At the r2SCAN level, Zr3Mn4Ge4 (space group Immm) shows a magnetic moment per atom of 0.00 Bohr magnetons per atom.
At the PBEsol level, monoclinic Y2O2(O2) (space group No. 12) shows a crystal density of 5.30 g/cm3 and an energy above the lowest-energy combination of other phases of 3 meV atom⁻¹.
According to r2SCAN, C15 TaV2 (space group Fd-3m) has a bulk modulus K of 208 GPa. Measurements on it find a bulk modulus of 194 GPa (resonant ultrasound spectroscopy).
According to r2SCAN+rVV10, cubic NaCaP (110) (space group No. 216) has an ionization energy of 3.99 eV.